We ran r2SCAN meta-GGA on the KLi3Ba2Y2ZrO9(1 1 0) surface (C222_1) (remark: about 0.9 eV more on a face of like energy) and found that its semilocal IP is 4.40 eV and its electron affinity (semilocal DFT) is 0.20 eV.

When the BCT-ZnO(1 0 0) surface is calculated with r2SCAN meta-GGA, the surface formation energy is 0.77 J m-2.

When YZrWOs3 (P63mc) is calculated with r2SCAN meta-GGA, the atomic volume is 17.8 A^3/atom.

When Cs3SbO (P-4m2) is calculated with HSE06 hybrid DFT, the calculated minimum vertical gap between the valence and conduction bands is 0.98 eV and the calculated SOC-corrected band gap is 0.87 eV.

When Hf8Zr7SbO32 (Cmm2) is calculated with r2SCAN meta-GGA, the formation energy from the elements is -3.58 eV/atom.

When Ra3MgAu5 (Pmmn) is calculated with r2SCAN meta-GGA, the theoretical density is 10.17 g cm⁻³, the decomposition energy (negative if stable) is -1 meV per atom, the cohesive energy Ec is 3.28 eV/atom and the density of states at the Fermi level is 0.39 per eV per atom.

We ran PBEsol, with faces that a learned potential relaxed and DFT didn't on NaScTe (I4/mmm) and found that its E_form of a 5 nm particle from MLFF-relaxed slabs not re-relaxed in DFT is -0.656 eV/atom.

We ran r2SCAN meta-GGA on Ir2Sn3 (P6_3/mmc) and found that its atomic volume is 20.6 A^3/atom.

We ran r2SCAN meta-GGA on Sr6O5(O2) (P4/nmm) and found that its atomic volume is 16.5 A^3/atom.

When Ba2Sc2O5 (Pbam) is calculated with HSE06 hybrid DFT, the calculated minimum vertical gap between the valence and conduction bands is 4.32 eV.

We ran r2SCAN meta-GGA on Dy2O3 (Pnma) and found that its theoretical density is 9.76 g cm⁻³ and its decomposition energy (negative if stable) is 86 meV per atom. Experimentally, Dy2O3 (Ia-3) has a density of 8.1 g/cm³ (X-ray density).

We ran r2SCAN meta-GGA on BiAlO3 (Pmc2_1) and found that its rigidity modulus is 69 GPa and its Young's modulus is 163 GPa.

We ran r²SCAN+rVV10 on ScGaO3 (Pnma) and found that its bulk modulus is 164 GPa.

We ran r2SCAN meta-GGA on TaNi2Cu (I4/mmm) and found that its theoretical density is 12.17 g cm⁻³, its decomposition energy (negative if stable) is 55 meV per atom, its cohesive energy Ec is 5.48 eV/atom and its density of states at the Fermi level is 0.58 per eV per atom.

When Ag2Nb3O7F3 (P2_1) is calculated with HSE06 hybrid DFT, the calculated energy gap is 3.00 eV.

When the Rh3In5GaTe(1 1 1) surface (Fmm2) is calculated with r2SCAN meta-GGA, the surface formation energy is 0.98 J m-2.

When Ga2SbSe (P-3m1) is calculated with r²SCAN+D4, the theoretical density is 5.25 g cm⁻³, the decomposition energy (negative if stable) is 112 meV per atom and the density of states at the Fermi level is 0.06 per eV per atom.

When Ba5Sc2NbO9Br2 (P4mm) is calculated with r²SCAN+rVV10, the formation energy from the elements is -3.20 eV/atom.

When the PtRuP8F24(10-10) surface (R3m) is calculated with r²SCAN+rVV10, the surface formation energy is 0.11 J m-2.

When Sr6YAl(BO3)6 (R-3) is calculated with r2SCAN meta-GGA, the atomic volume is 12.1 A^3/atom.

When the Pt3GaSi5(0 3 1) surface (Imm2) is calculated with r2SCAN meta-GGA, the surface formation energy is 0.93 J m-2.

When Ti8TaW11N20 (P4mm) is calculated with r2SCAN meta-GGA, the atomic volume is 10.8 A^3/atom.

When RhMo2O6 (P4_2/mnm) is calculated with r2SCAN meta-GGA, the theoretical density is 6.64 g cm⁻³, the decomposition energy (negative if stable) is 72 meV per atom, the cohesive energy Ec is 5.52 eV/atom and the density of states at the Fermi level is 0.24 per eV per atom.

When Hg3Nb13N12 (P-6m2) (pH: 7) is calculated with a Pourbaix diagram (r²SCAN, with tabulated energies of ions and oxides), the aqueous decomposition free energy ΔG_pbx at 1.23 V and pH 7 is 3.91 eV/atom, the atomic fraction lost to dissolution or gas evolution at pH 7 and 1.23 V (excluding O and H) is 43 % and the V(O-containing solid products)/V(parent) at pH 7, E = 1.23 V is 1.9.